First-principles data

At the HSE level, orthorhombic perovskite SmScO$_3$ (on the r2SCAN structure) (remark: 4f levels left out) shows a calculated band-gap energy of 6.21 eV. In the lab, SmScO3 (Pnma) shows a band gap of 5.55 eV (film, ellipsometry).
At the vdW-DF-cx level, filled skutterudite CeFe₄P₁₂ shows a bulk modulus B of 171 GPa. As measured, CeFe4P12 (Im-3) has a bulk modulus of 162 GPa (filled skutterudite, high-pressure X-ray diffraction).